DFT results

Within HSE06, SbO₂ [Pna2₁, no. 33] is found to have a volume per atom of 13 Å3/atom. In experiments on it, the volume is 12.90 Å³/atom (diffraction).
Within RPBE, ZnBaP₂O₇ [P-1, no. 2] is found to have a volume per atom of 15 Å3/atom. Experiment gives ZnBaP2O7 (P-1) a volume of 13.01 Å³/atom (diffraction).
Within BLYP, CeCo3B2 [P6/mmm] is found to have a volume per atom of 12 Å3/atom. Experimentally, it has a volume of 11.23 Å³/atom (diffraction).
Within vdW-DF-cx, Heusler Pd2ZrAl [Fm-3m] is found to have a volume per atom of 16 Å3/atom.
ICl [P2₁/c, no. 14] was studied in r2SCAN+D4, where its volume per atom equals 35 Å3/atom. When ICl (P21/c) is measured, the volume is 35.72 Å³/atom (diffraction).
Within PBE, CuAlTe2 [I-42d] is found to have a volume per atom of 28 Å3/atom.
antifluorite K2O [Fm-3m] was studied in PBEsol, where its volume per atom equals 21 Å3/atom. Measurements on it find a volume of 22.22 Å³/atom (diffraction).
Fe₂Se₃O₉ [P6₃/m, no. 176] was studied in PBE0, where its volume per atom equals 15 Å3/atom. Experimentally, it has a volume of 14.04 Å³/atom (293 K, diffraction).
Within MS2, B1 LaTe is found to have a volume per atom of 33 Å3/atom. In experiments on it, the volume is 33.11 Å³/atom (diffraction).
1T-FeI₂ was studied in PBE+U, where its volume per atom equals 38 Å3/atom.
c-Zr₃N₄ [I-43d, no. 220] was studied in RPBE, where its volume per atom equals 11 Å3/atom. In the lab, Zr3N4 (I-43d) shows a volume of 10.94 Å³/atom (diffraction).
spodumene (AlLiSi₂O₆) was studied in SCAN, where its volume per atom equals 10 Å3/atom. As measured, it has a volume of 9.74 Å³/atom (diffraction).